First-principles data

| Crystal | Symmetry | Case | Theory | Remark | Result | observed |
|---|---|---|---|---|---|---|
| ScBi2SbS6 | No. 1 | +2.4% strain along [001], no Poisson relaxation | DFT-r2SCAN | - | lowest optical phonon frequency at Γ (imaginary shown as negative) 35.07 cm-1; average ε∞ 8.684; long-wavelength refractive index n∞ averaged over polarisation directions 2.947 | - |
| CoPtF6 | No. 148 | - | DFT-HSE06 | - | cell volume per atom 13.0 Å³ per atom | volume 12.46 Å³/atom (diffraction) |
| NbTaCN | No. 157 | - | DFT-r2SCAN | - | D_calc 10.54 g cm⁻³; average nearest-neighbor distance ⟨dNN⟩ 2.101 Å; lattice parameter along the a axis 5.264 Å; unit-cell edge length c 5.906 Å; mean distance between the Nb site and its first-shell neighbors 2.181 Å | - |
| PtZn2 | I4/mmm | on the lattice of PtAu2 | rMS-RPBEl | doubtful | average Fermi velocity 8.347 10⁵ m/s | - |